DFT results

- In3GaSe3S (space group P3m1), +1% biaxial strain in the (0001) plane: GW (G0W0@PBEsol) theoretical min. direct gap 0.835 eV
- Na3CuI4 (space group R-3m), external pressure of 1.5 GPa: DFT-PBE theoretical energy gap 1.88 eV
- rock-salt scandium phosphide: DFT (LDA) volume 17.6 Å^3/atom; vs lab value: volume = 18.74 Å³/atom (diffraction)
- chalcopyrite silver gallium telluride: MACE-MPA-0 (machine-learned potential) volume 31.8 Å^3/atom; vs lab value: volume = 29.51 Å³/atom (diffraction)
- CdZnTe2 (space group P-4m2), +2.4% biaxial strain in the (110) plane: PET-OMat-S (machine-learned potential) total energy per atom referenced to zero strain 5.429 meV/atom, mean in-plane stress σ_∥ (positive = tensile) 1.089 GPa
- SnPb4SeTe4 (space group R3m): r2SCAN0 theoretical min. direct gap 1.354 eV
- TaNbW2S4Se4 (space group P-6m2): GFN1-xTB (tight binding) DOS near E_F (about ±0.4 eV) 0.546 states/eV per atom
- LiSr2InSb2 (space group Pmn2_1), shear strain of +0.75% between the [010] and [001] directions: DFT-PBE theoretical energy gap 0.00 eV
- ordered WS1.5Te0.5 (space group Imm2), uniaxially strained by +1% along [100]: PET-OMat-S+D3(BJ) (machine-learned potential) total energy per atom referenced to zero strain 0.989 meV/atom, uniaxial stress (tension positive) 1.615 GPa
- ScGe2SbS5, sheet, +1.5% in-plane biaxial strain: hybrid DFT (HSE06) (remark: doubtful) electron affinity χ 5.56 eV
- Cu3SbS4 (space group R3m), external pressure of 1.5 GPa: PBE+D3(BJ) volume 19.1 Å^3/atom; vs lab value: Cu3SbS4 (I-42m) at ambient pressure: volume = 19.55 Å³/atom (diffraction)
- Pb2SbNbO6 (space group Amm2), under biaxial strain of +1% in the (010) plane: LAK theoretical min. direct gap 2.113 eV
- wurtzite magnesium sulfide, (0001) biaxial strain, ε_∥ = +1.6%, ε_⊥ = 0: GW (G0W0@PBE) theoretical min. direct gap 4.872 eV
- AuZn2 (space group I4/mmm), +2.25% uniaxial strain along [110], other dimensions held: DFT-PBEsol DOS near E_F (about ±0.2 eV) 0.269 states/eV per atom, mean magnitude of the group velocity on the Fermi surface 11.89 10⁵ m/s, uniaxial stress (tension positive) 3.214 GPa
- ordered Ta1.5Nb1.5C2 (space group P3m1): DFT (LDA) (remark: doubtful: it includes the strain energy of another functional's geometry) formation energy per atom -0.41 eV/atom
- NaBrF2 (space group R-3m), cell parameters taken from NaIF2: GW (G0W0@PBE) theoretical min. direct gap 7.123 eV
- Mg4TiSiO8 (space group P3m1): PET-OMAD-S (machine-learned potential) volume 10.9 Å^3/atom
- Al3TaO7 (space group Cmmm): DFT-PBE volume 10.7 Å^3/atom
- Cs2Ag2TiSe4 (space group P4_2/mcm): DFT (LDA) volume 28.2 Å^3/atom
- Mg2Si (space group Fm-3m), on the lattice of Mg2Ge: DFT-PBEsol lowest zone-center optical phonon frequency (negative if imaginary) 250.4 1/cm
- Sc2YInO6 (space group R3): GLLB-SC conduction-band effective mass 0.56 m₀
- Ti2SiN4 (space group I-42d): WC (remark: doubtful: it includes the strain energy of another functional's geometry) formation energy per atom -1.49 eV/atom
- Ca2CrPO6 (space group Cmc2_1): PBE+U volume 13.7 Å^3/atom
- orthorhombic iron diselenide, under biaxial strain of +2% in the (010) plane: DFT-PBE lowest zone-center optical phonon frequency (negative if imaginary) 140.9 1/cm